B2 NiMn; GGA-PBEsol; atomic volume 11.8 Å³/atom; vs experiment: volume 13.23 Å³/atom (diffraction)
orthorhombic Zn3SSeTe (space group Imm2), +3% axial strain along [010] at fixed cross-section; HSE06@PBE; computed E_g 1.78 eV
rhombohedral MnZn3Te4 (space group R3m), ferromagnetic alignment; LDA+U; net spin moment 0.62 μ_B/atom
orthorhombic Y2AlSi (space group Amm2); MACE-MPA-0 (machine-learned potential); lowest optical phonon frequency at Γ (imaginary shown as negative) 121.3 cm^-1
trigonal TiPt2S3Se3 (space group P3m1); HSEsol; computed E_g 0.71 eV
orthorhombic In5Sb3S3 (space group Pmm2), at the lattice parameters of In5As3S3; B1WC (remark: doubtful); computed E_g 0.21 eV
monoclinic Lu2Cr2C3 (space group C2/m), (100) biaxial strain, ε = +1.6%; r2SCAN-L (remark: doubtful: the average over energy may be far from the value at the Fermi level itself, and can even change the other way); density of states N(E) averaged over approximately E_F ± 0.2 eV 0.631 states/eV per atom
tetragonal magnesium orthogermanate (space group I-42d); GGA-PBEsol (remark: doubtful); K_0 65 GPa; vs experiment: Mg2GeO4 (Pnma): bulk modulus 124.6 GPa (powder, synchrotron XRD in a diamond-anvil cell)
tetragonal yttrium dicarbide (space group I4/mmm), +2% strain applied along the [110] axis; r²SCAN; density of states N(E) averaged over approximately E_F ± 0.2 eV 0.245 states/eV per atom; Fermi velocity averaged over the Fermi surface 9.526 10⁵ m/s; strain energy per atom 3.291 meV atom⁻¹; uniaxial stress σ (positive in tension) 3.738 GPa
FeBr3 (space group R-3), at 0.5 GPa; LDA+U; net spin moment 0.00 μ_B/atom
C12H10Cl2ZnN2O4 (space group P-1), -3% uniaxial strain along [100]; r²SCAN; computed direct band gap 2.871 eV
trigonal Ba3CaHf2Se8 (space group P-3m1); GGA-PBEsol; E_f -1.55 eV per atom
orthorhombic Ag2CdSnSSe3 (space group Amm2); r²SCAN; E_f -0.36 eV per atom
monoclinic Y4AsSb2Se (space group P2/m); v2-sregTM; computed E_g 0.00 eV
cubic Au7Ge (space group Fm-3m); r²SCAN; K_0 140 GPa
Bi8Te3 (space group R-3m), -2% uniaxial strain along [0001]; r2SCAN+D3(BJ); strain energy per atom 1.189 meV atom⁻¹; uniaxial stress σ (positive in tension) -0.550 GPa
orthorhombic C2Cl3N (space group Cmc2_1), at p = 3 GPa; LDA; CBM effective mass 1.21 mₑ
monoclinic NiPtTe10 (space group C2/m), (001) biaxial strain, ε = +2%; PBEsol+DMFT; maximum PM-phase persistent d-shell moment 0.116 μB; largest instantaneous d-shell moment m_inst 1.025 μB; m*/m_band 1.067
orthorhombic La4CoBiSb (space group Amm2), +1.5% strain applied along the [100] axis; r²SCAN; atomic volume 30.6 Å³/atom
monoclinic RbKOsO2F4 (space group Cm); HSE; distance from potassium to the closest atom in its first coordination shell 2.933 Å; maximum first-shell bond length around potassium 3.374 Å
orthorhombic Yb3Ag2HgGe3 (space group Imm2); r²SCAN; E_f -0.58 eV per atom
rhombohedral Sc2InS (space group R3m); MACE-MPA-0 (machine-learned potential); K_0 67 GPa
orthorhombic Sr3ZnO4 (space group Amm2); HSE (remark: doubtful: two programs disagree under PBEsol); mean nearest-neighbour distance 2.204 Å; lattice constant a 3.846 Å; c 8.675 Å; ⟨d⟩ from the Sr site to its 4 NNs 2.388 Å
tetragonal Ta8SeS3 (space group I4mm), at p = 3 GPa; r2SCAN+D3(BJ); density of states N(E) averaged over approximately E_F ± 0.4 eV 0.461 states/eV per atom
trigonal Ce2GeCl2 (space group P-3m1), at p = 6 GPa; rev-vdW-DF2; atomic volume 24.2 Å³/atom
trigonal SnSiO4 (space group P312), (0001) biaxial strain, ε = -3%; CHGNet 0.3.0 (machine-learned potential); atomic volume 19.0 Å³/atom
triclinic TlHO (space group P-1), at the lattice parameters of InHO; HSE06+D3(BJ); computed E_g 0.88 eV
tetragonal MgIn2SnN4 (space group I-42m); PET-OMat-S (machine-learned potential); elastic stiffness coefficient c44 86.07 GPa; ν_VRH 0.285; polycrystalline P-wave velocity 5.815 km s⁻¹; aggregate shear-wave velocity V_S 3.190 km s⁻¹; Debye temperature derived from elastic moduli 427.2 K
tetragonal Ba2MgHgAs4 (space group I-4m2); r²SCAN; E_f -0.82 eV per atom
orthorhombic PbCdSnTe3 (space group Imm2); PET-OMat-S (machine-learned potential) (remark: without LO-TO splitting); maximum zone-center phonon frequency (no LO-TO splitting) 109 cm^-1
trigonal Ga2Al4N3As3 (space group P3m1); GGA-PBEsol (remark: without LO-TO splitting); maximum zone-center phonon frequency (no LO-TO splitting) 696 cm^-1
orthorhombic La3Rh4Ge4 (space group Immm); PET-OMAD-S (machine-learned potential); atomic volume 19.8 Å³/atom